Benchmark for NaNdS2 (R-3m)

Lattice constant c
- calculated, GGA-PBE: 19.89 Å
- experiment: 20.024 Å (powder, diffraction)
- experiment: 19.9 Å (α-NaFeO2 type, X-ray diffraction)

Lattice constant a
- calculated, GGA-PBE: 4.13 Å
- experiment: 4.089 Å (powder, diffraction)